{"formula": "BaB2S4", "sg": "R-3, rhombohedral", "xc": "r²SCAN+rVV10", "V/N [Å³ per atom]": 24.0, "experiment": "BaB2S4 (Cc): volume 20.99 Å³/atom (diffraction)"}
{"formula": "Pd5Co", "sg": "Cmmm, orthorhombic", "xc": "r²SCAN", "V/N [Å³ per atom]": 14.5}
{"formula": "K3Fe5P6O24", "sg": "C2/c, monoclinic", "xc": "r²SCAN+U", "V/N [Å³ per atom]": 14.2, "experiment": "volume 14.05 Å³/atom (293 K, diffraction)"}
{"formula": "Ta3Nb4Ni6", "sg": "R-3m", "xc": "r²SCAN", "V/N [Å³ per atom]": 14.3}